Cs$_{2}$MgI$_{2}$Cl$_{2}$ in I4/mmm, -0.75% strain applied along the [100] axis / r2SCAN / frequency of the lowest Γ-point optical mode (negative values denote imaginary frequencies) 36.85 cm⁻¹ / mean clamped-ion dielectric constant 2.991 / n$_{∞}$ (orientational average) 1.729
ordered Sc$_{0.4}$Ga$_{0.4}$In$_{0.2}$N in Immm / vdW-DF2 / calculated band gap 0.9 eV
Mg3Ir2RuIn3 in P-62m / SevenNet-l3i5 (machine-learned potential) / incompressibility 113 GPa
TaAlN in P4/nmm / r2SCAN-L / density of electronic states g(E) within roughly 0.2 eV on either side of the Fermi level 0.412 states/eV per atom
KGeBi in R3m / PET-OMat-S (machine-learned potential) (remark: without LO-TO splitting) / ω$_{max}$(Γ) 185 cm⁻¹
Ag$_{2}$HgSnS$_{4}$ in I$\bar{4}$2m / r2SCAN / formation energy -0.3 eV per atom
Sn$_{3}$S$_{5}$Se in Cm / HSE06+D3(BJ) / average volume per atom 22 Å³/atom
half-Heusler TiIrAs / HSE06 / calculated band gap 1.6 eV
InAl2B2N5 in Imm2 / SCAN (remark: doubtful: it includes the strain energy of another functional's geometry) / formation energy -0.9 eV per atom
KRhSe$_{2}$ in R3m, (0001) in-plane biaxial strain of +3% / PET-OMAD-S (machine-learned potential) (remark: without LO-TO splitting) / ω$_{max}$(Γ) 226 cm⁻¹
Ti$_{2}$ZnN MAX phase / AM05 / frequency of the lowest Γ-point optical mode (negative values denote imaginary frequencies) 81.23 cm⁻¹
Cu2Sb-type MnAlGe in P4/nmm, at 10 GPa / PBEsol / density of electronic states g(E) within roughly 0.2 eV on either side of the Fermi level 0.531 states/eV per atom / spin polarization near E$_{F}$ -53.18 % / largest single-site spin moment (m$_{max}$) 1.728 μ_B [experimental value: MnAlGe (P4/nmm) at ambient pressure: ordered moment 1.4 μB (powder, for Mn, neutron diffraction)]
MgPb$_{2}$S$_{2}$Se in I4/mmm / HLE16 / m$_{e}$* 0.32 m₀
ordered TiMoSe$_{2.5}$Te$_{1.5}$ in P3m1, (0001) in-plane biaxial strain of +2% / vdW-DF-cx / density of electronic states g(E) within roughly 0.4 eV on either side of the Fermi level 0.383 states/eV per atom / elastic strain energy 7.108 meV atom⁻¹ / mean biaxial stress (tension positive) 2.666 GPa
CaPdGa2Si in Imm2 / rSCAN (remark: doubtful: it includes the strain energy of another functional's geometry) / formation energy -0.6 eV per atom
MgAu$_{2}$Al in P6$_{3}$/mmc / BLYP / formation energy -0.6 eV per atom